| crystal | symmetry | system | experimental value | functional | remark | result |
|---|---|---|---|---|---|---|
| Cd$_{2}$Cu | P4/mmm | - | - | hybrid DFT (HSE06) | doubtful: it includes the strain energy of another functional's geometry | formation enthalpy 0.0 eV atom⁻¹ |
| double perovskite barium magnesium tungstate | Fm$\bar{3}$m | - | highest zone-centre phonon 812 cm⁻¹ (powder, Raman) | PET-OMAD-S (machine-learned potential) | without LO-TO splitting | top zone-centre optical mode 800 cm^-1 |
| Ba$_{2}$ScO$_{3}$F | P4/nmm | -2.4% uniaxial strain along [001] | - | PET-OMat-S (machine-learned potential) | - | volume per atom 17 Å³ per atom |
| Nb$_{3}$AsP$_{2}$ | P$\bar{6}$m2 | - | - | DFT (r2SCAN) | doubtful | e-ph resistivity at room temperature (I ∥ ab) 35.54 uOhm cm; phonon-limited resistivity along the c axis at room temperature 16.24 uOhm cm; λ$_{e}$-ph 0.094; average distance an electron travels between collisions at room temperature 18.88 nm |
| Co$_{8}$Sn | I4/mmm | - | - | PET-OMat-S (machine-learned potential) | - | volume per atom 12 Å³ per atom |
| Co$_{4}$PdPt$_{3}$ | I4/mmm | - | - | HSEsol | doubtful: it relaxed to a cell whose proportions differ from the given one's by over 8% | mean density of states in a window of roughly ±0.2 eV centred on E$_{F}$ 0.336 states/eV per atom; near-E$_{F}$ spin polarization -40.71 %; highest spin moment of any atom 2.417 μ_B |
| Li$_{2}$Al | C2/m | - | - | DFT (r2SCAN) | without LO-TO splitting | top zone-centre optical mode 393 cm^-1 |
| ordered HfPTe$_{0.5}$Se$_{0.5}$ | Imm2 | - | - | BEEF-vdW | - | formation enthalpy -0.9 eV atom⁻¹ |
| ordered Sr$_{0.5}$Ca$_{0.5}$O | P$\bar{4}$m2 | - | - | HSEsol | - | computed band-gap energy 3.8 eV |
| LiGaO2 | R-3m | - | - | RPA@r²SCAN | - | formation enthalpy -2.0 eV atom⁻¹ |
| Mg4PtAu3Ga2 | C2 | - | - | PET-OMat-S (machine-learned potential) | - | transverse sound velocity v$_{t}$ of the polycrystalline aggregate 1.800 km/s; Θ$_{D}$ (elastic) 225.3 K |
| half-Heusler MgCuSb | F-43m | - | - | DFT (LDA) | doubtful | average Fermi velocity 7.031 10⁵ m/s |
| SnGe | P3m1 | at 3 GPa | - | DFT (r2SCAN) | - | mean density of states in a window of roughly ±0.2 eV centred on E$_{F}$ 0.117 states/eV per atom |
| CuAu-I-type PtMn | - | - | ordered moment 4.3 μB (powder, for Mn, 295 K, neutron diffraction) | WC | - | mean density of states in a window of roughly ±0.4 eV centred on E$_{F}$ 0.496 states/eV per atom; highest spin moment of any atom 3.629 μ_B |
| NbIr$_{3}$ | Pm$\bar{3}$m | - | - | r²SCAN+D3(BJ)-ATM | - | mean density of states in a window of roughly ±0.4 eV centred on E$_{F}$ 0.375 states/eV per atom |
| LaAlSi | P-6m2 | - | LaAlSi (body-centered tetragonal, LaPtGe-type, I41md): highest zone-centre phonon 422 cm⁻¹ (single crystal, 300 K, polarized Raman spectroscopy) | HISS | without LO-TO splitting | top zone-centre optical mode 438 cm^-1 |